alpha-VIr: calculated and measured properties

Volume. Calculations give 14.41 Å³/atom with BLYP, 13.43 Å³/atom with HSE06, 13.43 Å³/atom with vdW-DF-cx, 13.11 Å³/atom with LDA, 13.74 Å³/atom with MACE-MPA-0 (a learned potential that was trained on PBE), at its own relaxed structure and not DFT's, 13.58 Å³/atom with r2SCANh, 13.58 Å³/atom with PBE0, 14.8 Å³/atom with vdW-DF2, 13.37 Å³/atom with PBEsol, 13.59 Å³/atom with r2SCAN, 13.81 Å³/atom with PBE, 13.37 Å³/atom with MS0, 13.46 Å³/atom with MS2 and 13.6 Å³/atom with rev-vdW-DF2. In the lab it is 13.67 Å³/atom (diffraction).